Computed values

r2SCANh predicts that monoclinic O28 Sb1 Ta7 Zn8 (Cm) has a heat of formation of -2.37 eV per atom.
r2SCAN+rVV10 gives cubic germanium telluride a heat of formation of -0.02 eV per atom. In experiments on GeTe (R3m), the formation enthalpy is -33.4 kJ/mol (298 K).
r2SCAN0 gives tetragonal barium peroxide (I4/mmm) a heat of formation of -2.07 eV per atom. Experiment gives it a formation enthalpy of -642 kJ/mol, or -2.22 eV/atom (298 K).
r2SCAN predicts that cubic cadmium polonide (F-43m) has a heat of formation of -0.37 eV per atom.
r2SCAN gives trigonal Ga16 Mo1 O48 Si15 (P312) a heat of formation of -2.40 eV per atom.
r2SCAN predicts that MgZrN2 (I41/amd) has a heat of formation of -1.62 eV per atom.
r2SCAN+rVV10 predicts that triclinic In24 Ni1 S36 Si11 (P1) has a heat of formation of -0.56 eV per atom.
r2SCAN gives Ta31Bi (Fm-3m) (no spin) a heat of formation of 0.03 eV per atom.
r2SCAN+rVV10 gives cubic Pd1 Zr2 (Fd-3m) a heat of formation of -0.41 eV per atom.
r2SCAN+U predicts that monoclinic nickel pyrovanadate (P21/c) has a heat of formation of -1.99 eV per atom.
r2SCAN gives tetragonal Ag8 Al4 Na1 (I4/mmm) a heat of formation of -0.09 eV per atom.
r2SCAN predicts that CaNi5Si3 (Pnma) has a heat of formation of -0.59 eV per atom.
r2SCAN predicts that tetragonal P1 Pt5 Tl1 (P4/mmm) has a heat of formation of -0.28 eV per atom.
r2SCAN predicts that hexagonal N2 W1 Y1 (P63/mmc) has a heat of formation of -0.94 eV per atom.
r2SCAN+rVV10 predicts that orthorhombic S1 Se2 Sm2 (Cmcm) has a heat of formation of -2.28 eV per atom.
r2SCAN+rVV10 gives La2CoC (Immm) a heat of formation of -0.17 eV per atom.
r2SCAN gives trigonal Ba1 I1 In1 O6 (P312) a heat of formation of -1.56 eV per atom.
r2SCAN predicts that CePtSi (I41md) has a heat of formation of -1.21 eV per atom.
r2SCAN predicts that tetragonal Ca1 F4 La2 S2 (I4/mmm) has a heat of formation of -3.73 eV per atom.
r2SCAN+rVV10 gives Li3La3In8 (Immm) a heat of formation of -0.55 eV per atom.
r2SCAN gives La2AgZn5 (Cmcm) a heat of formation of -0.35 eV per atom.
B3LYP gives Pb7GaZr8O24 (P1) a heat of formation of -2.69 eV per atom.
r2SCAN+rVV10 predicts that tetragonal Mg1 Sc4 (I4/mmm) has a heat of formation of 0.01 eV per atom.
r2SCAN predicts that cubic O19 Os6 Sr4 (I23) has a heat of formation of -1.81 eV per atom.
r2SCAN gives rhombohedral In2 Mg1 N2 (R-3m) a heat of formation of -0.35 eV per atom.
r2SCAN predicts that monoclinic Eu5 O12 Ru2 (C2/m) has a heat of formation of -2.54 eV per atom.
HSE06 gives tetragonal Ca2 O4 Zr1 (P4122) a heat of formation of -3.29 eV per atom.
HSE06 gives monoclinic ordered Sc0.25Al0.75N (Cm) a heat of formation of -1.49 eV per atom.
r2SCAN gives cubic Hf1 Rh1 (Pm-3m) a heat of formation of -0.88 eV per atom. In experiments on it, the formation enthalpy is -191.6 kJ/mol (experimental value quoted from Topor and Kleppa).
r2SCAN gives monoclinic N2 S3 Sc4 (C2/m) a heat of formation of -2.15 eV per atom.
r2SCAN predicts that Pb2MgWO6 (Fm-3m) has a heat of formation of -2.08 eV per atom.
r2SCAN predicts that hexagonal Ga1 Hf1 Rh1 (P-62m) has a heat of formation of -0.88 eV per atom.